Simulation summary

formula, symmetry, case, theory, remark, result, lab value
layered RhLiO₂, -, -, PBEsol, without LO-TO splitting, highest zone-center phonon 506 cm⁻¹, -
w-boron nitride, -, +1.5% [11-20]/[0001] shear strain, PBEsol, -, hole mass (harmonic mean over directions) 0.689 m_e; energy relative to the unstrained cell 1.380 meV/atom; shear stress 4.994 GPa, -
ordered Hf₀.₅Zr₀.₅C, "R-3m, No. 166", -, r2SCAN, -, volume 12.8 Å³ per atom, -
α-Zr₂N₂S, -, +3% biaxial strain parallel to (0001), PBEsol, -, strain normal to the (0001) plane -2.326 %, -
SnAgY, "P6₃mc, No. 186", -, PET-OMAD-S (machine-learned potential), -, formation energy -0.68 eV per atom, -
L12 TiPd3, Pm-3m, +1.6% uniaxial strain along [001], vdW-DF-cx, doubtful, density of states within about 0.2 eV of the Fermi level 0.350 states/eV per atom, -
ordered In₀.₅Ga₀.₅N, "R-3m, No. 166", -, PBEsol, -, shear modulus (Hill average) 91.79 GPa; Young's modulus (Hill average) 238.7 GPa; elastic constant C11 327.0 GPa; elastic constant C12 169.2 GPa; elastic constant C13 96.71 GPa, -
δ-SnAu, -, under 4 GPa pressure, PBEsol, -, change in volume -3.902 %, -
Pd₂CaAs₂, "I4/mmm, No. 139", -, vdW-DF, -, volume 20.9 Å³ per atom, -
Mg₂SrSb₂, "P-3m1, No. 164", -, revPBE, -, computed smallest direct gap 1.619 eV, -
α-Sn, Fd-3m, -, PET-OMAD-S (machine-learned potential), -, shear modulus (Hill average) 18.46 GPa; Young's modulus (Hill average) 48.27 GPa; elastic constant C11 57.79 GPa; elastic constant C12 33.84 GPa; elastic constant C44 24.67 GPa; Poisson's ratio (Hill average) 0.308, "C11 69 GPa (inelastic neutron scattering), C12 29 GPa (diamond), C44 36.2 GPa (inelastic neutron scattering); Sn (body-centred tetragonal, I41/amd): Young's modulus 55 GPa; Sn (tetragonal, I41/amd): shear modulus 20.4 GPa (polycrystal), Poisson's ratio 0.33 (298 K)"
cubic boron monoarsenide, -, +2.4% biaxial strain parallel to (111), HSE06, -, computed band gap 1.78 eV, "unstrained BAs (cubic (zinc blende), F-43m): band gap 1.82 eV (single crystal, 300 K, UV-visible absorption)"
hcp Y, P63/mmc, at 4.5 GPa, BLYP, -, computed band gap 0.00 eV, "Y (α, P63/mmc) at ambient pressure: band gap 0 eV (a metal, no gap)"
fluorite-type mercury difluoride, -, [111] axis strained uniaxially by -1.6%, MACE-MPA-0 (machine-learned potential), -, "energy relative to the unstrained cell 0.194 meV/atom; uniaxial stress, positive in tension -0.249 GPa", -
brucite (MgH₂O₂), -, -, PET-OMat-S+D3(BJ) (machine-learned potential), -, volume 7.9 Å³ per atom, volume 8.20 Å³/atom (diffraction)
BiLaSr, "Imm2, No. 44", -, SevenNet-0 (machine-learned potential), -, transverse speed of sound in a polycrystal 1.326 km/s; elastic Debye temperature 133.1 K, -
AlIn₂P₃, "P-3m1, No. 164", -, LDA, -, volume 18.4 Å³ per atom, -
cubic trilithium antimonide, -, -, rSCAN, -, volume 17.7 Å³ per atom, volume 17.64 Å³/atom (diffraction)
α-magnesium dihydride, "P4₂/mnm, No. 136", [110] axis strained uniaxially by +1%, AM05, -, computed smallest direct gap 4.331 eV, -
AlIr₂Ta, "P4/mmm, No. 123", -, PBEsol, -, formation energy -0.82 eV per atom, -
L11 CuPt, "R-3m, No. 166", [0001] axis strained uniaxially by +4.5%, LDA, -, volume 13.4 Å³ per atom, -
ordered Ge₀.₅Si₀.₅C, "P-4m2, No. 115", [001] axis strained uniaxially by +1%, mBJ+SOC, -, electron effective mass 0.33 electron masses, -
GaCl3, R-3c, -, LDA, -, computed band gap 1.60 eV, -
MoRu₃, "P4/mmm, No. 123", using the W₃Mo cell parameters, PBEsol, -, "largest spin moment on one atom 0.000 μB; Drude plasma energy (mean over directions) 5.461 eV; Drude plasma energy (in the basal plane) 5.147 eV; Drude plasma energy (along c) 6.041 eV; resistivity times mean free path, ρλ (mean over directions) 5.949 10⁻¹⁶ Ω m²; resistivity times mean free path, ρλ (in the basal plane) 7.036 10⁻¹⁶ Ω m²", -